Computed values

Calculations on Ca2Fe2O5 (Pbam) with r2SCAN+U yield a max. atomic-sphere spin moment m_s of 3.73 μ_B and a ΔE (lowest non-altermagnetic order minus lowest altermagnetic order) of -144 meV per magnetic atom. Experimentally, Ca2Fe2O5 (Pnma) has an ordered moment of 4.5 μB (for Fe, 4.2 K).

With DFT (r2SCAN), we obtain for La2FeNiGe4 (Amm2) a max. atomic-sphere spin moment m_s of 2.42 μ_B.

Calculations on CoGa3La3 (C2/m, #12) with DFT (r2SCAN) yield a max. atomic-sphere spin moment m_s of 1.54 μ_B.

With DFT (r2SCAN), we obtain for Mn4SeTe3 (P-6m2, #187) a max. atomic-sphere spin moment m_s of 4.36 μ_B, an avg. spin splitting (VBM − 1 eV to VBM) of 0.093 eV, a mean spin splitting ⟨ΔE_s⟩ of the empty bands (lowest 1 eV) of 0.021 eV and a ΔE (lowest non-altermagnetic order minus lowest altermagnetic order) of 26 meV per magnetic atom.

Calculations on At5CoY4 (C2/m, #12) with r2SCAN+rVV10 yield a max. atomic-sphere spin moment m_s of 0.87 μ_B.

With DFT (r2SCAN), we obtain for FeHf2Zr6 (P-62m, #189) a max. atomic-sphere spin moment m_s of 1.40 μ_B.

With r2SCAN+U, we obtain for CuF4Mg (I4/mcm, #140) a max. atomic-sphere spin moment m_s of 0.80 μ_B and a ΔE (lowest non-altermagnetic order minus lowest altermagnetic order) of -1.7 meV per magnetic atom.

Calculations on F5MoSr (C2/c, #15) with r2SCAN+U yield a max. atomic-sphere spin moment m_s of 1.71 μ_B, an avg. spin splitting (VBM − 1 eV to VBM) of 0.009 eV, a mean spin splitting ⟨ΔE_s⟩ of the empty bands (lowest 1 eV) of 0.014 eV and a ΔE (lowest non-altermagnetic order minus lowest altermagnetic order) of 0.0 meV per magnetic atom.

With r2SCAN+rVV10, we obtain for CuSe2O5 (C2/c) a max. atomic-sphere spin moment m_s of 0.64 μ_B and a ΔE (lowest non-altermagnetic order minus lowest altermagnetic order) of -2.0 meV per magnetic atom. As measured, CuSe2O5 (C2/c) has an ordered moment of 0.52 μB (monoclinic, single crystal, for Cu, 6 K, single-crystal neutron diffraction).

Calculations on CoIrPt2 (R3m, #160) with DFT (r2SCAN) yield a max. atomic-sphere spin moment m_s of 2.18 μ_B.

Calculations on Cl4F2K2V (C2/m, #12) with r2SCAN+U yield a max. atomic-sphere spin moment m_s of 0.75 μ_B.

With DFT (r2SCAN), we obtain for CuFeRh2 (Fm-3m, #225) a max. atomic-sphere spin moment m_s of 3.36 μ_B.

Calculations on YFePdGe2 (I-4m2) with DFT (r2SCAN) yield a max. atomic-sphere spin moment m_s of 2.81 μ_B.

With r2SCAN+U, we obtain for CuN6O12PbTl2 (Fmmm, #69) a max. atomic-sphere spin moment m_s of 0.56 μ_B.

Calculations on BiGdO3 (Cm, #8) with DFT (r2SCAN) yield a max. atomic-sphere spin moment m_s of 6.84 μ_B and a ΔE (lowest non-altermagnetic order minus lowest altermagnetic order) of -0.3 meV per magnetic atom.

Calculations on Fe2Na3S4 (Pnma, #62) with DFT (r2SCAN) yield a max. atomic-sphere spin moment m_s of 3.36 μ_B, an avg. spin splitting (VBM − 1 eV to VBM) of 0.016 eV and a mean spin splitting ⟨ΔE_s⟩ of the empty bands (lowest 1 eV) of 0.006 eV.

Calculations on GeMn2MoN (P4/mbm, #127) with DFT (r2SCAN) yield a max. atomic-sphere spin moment m_s of 2.82 μ_B and a ΔE (lowest non-altermagnetic order minus lowest altermagnetic order) of -13 meV per magnetic atom.

With DFT (r2SCAN), we obtain for Co2HfMg (Fm-3m, #225) a max. atomic-sphere spin moment m_s of 1.21 μ_B.

Calculations on Co2Pt9Rh (P4/mmm, #123) with DFT (r2SCAN) yield a max. atomic-sphere spin moment m_s of 2.33 μ_B.

With DFT (r2SCAN), we obtain for AsCr5 (C2/m, #12) a max. atomic-sphere spin moment m_s of 3.06 μ_B.

Calculations on UO(AsO4) (C2/c) with r2SCAN+U yield a max. atomic-sphere spin moment m_s of 0.89 μ_B, an avg. spin splitting (VBM − 1 eV to VBM) of 0.005 eV and a mean spin splitting ⟨ΔE_s⟩ of the empty bands (lowest 1 eV) of 0.031 eV.

Calculations on Co4O8Zn (C2/m, #12) with r2SCAN+U yield a max. atomic-sphere spin moment m_s of 1.00 μ_B, an avg. spin splitting (VBM − 1 eV to VBM) of 0.044 eV, a mean spin splitting ⟨ΔE_s⟩ of the empty bands (lowest 1 eV) of 0.054 eV and a ΔE (lowest non-altermagnetic order minus lowest altermagnetic order) of -0.2 meV per magnetic atom.

Calculations on B4HfMn (Cmmm, #65) with DFT (r2SCAN) yield a max. atomic-sphere spin moment m_s of 1.74 μ_B.

Calculations on Th4Cm3O14 (C2/m) with DFT (r2SCAN) yield a max. atomic-sphere spin moment m_s of 5.87 μ_B.